Benchmark for LaGeBO5 (P31)

### Volume
| source | value | notes |
|---|---|---|
| r²SCAN | 12.2 Å³/atom | calculated |
| r2SCAN+rVV10 | 12.08 Å³/atom | calculated |
| HSE06 | 12.16 Å³/atom | calculated |
| lab | 12.23 Å³/atom | diffraction |